Calculated properties

Bi2MgO5 [Pbca] was studied in HSE06, where its calculated energy band gap equals 1.66 eV. Li3Ca2YbPb3 [P-6m2] was studied in r2SCAN, where its calculated energy band gap equals 0.00 eV. Na4CoPd3O8 [C2/m] was studied in HSE06, where its calculated energy band gap equals 1.55 eV. BaBi4Ti4O15 [I4/mmm] was studied in HSE06, where its calculated energy band gap equals 3.07 eV. Measurements on BaBi4Ti4O15 (phase not stated) find a band gap of 3.3 eV (powder). PbCu3TeO7 [Pnma] was studied in HSE06, where its calculated energy band gap equals 2.67 eV. Within HSE06, Mg2CoH5 [I4mm] is found to have a calculated energy band gap of 1.03 eV. Experiment gives Mg2CoH5 (P4/nmm) a band gap of 2.0 eV (empty Mg p-states to valence band edge, X-ray absorption and emission). Within HSE06, NaBa2AlP3 [C2/m] is found to have a calculated energy band gap of 0.85 eV. RbYGeS4 [P21/m] was studied in r²SCAN+rVV10, where its calculated energy band gap equals 2.50 eV. Within HSE06, KYF4 [P31] is found to have a calculated energy band gap of 9.16 eV. CsCdPdF5 [Imma] was studied in r2SCAN, where its calculated energy band gap equals 1.25 eV. La2SnCl2 [P-3m1] was studied in HSE06, where its calculated energy band gap equals 0.67 eV. Within HSE06, β-TeO2 [Pbca] is found to have a calculated energy band gap of 3.80 eV. Measurements on TeO2 (Pbca) find an optical gap of 3.7 eV (optical absorption). Sr2IrGe [Amm2] was studied in r2SCAN, where its calculated energy band gap equals 0.00 eV. Rb2ThI4Cl2 [C2/m] was studied in HSE06, where its calculated energy band gap equals 4.06 eV. Within HSE06, Ba4Cu3SnO9 [Pm-3n] is found to have a calculated energy band gap of 2.32 eV. Within HSE06, BaMnF5 [C2/c] is found to have a calculated energy band gap of 4.50 eV.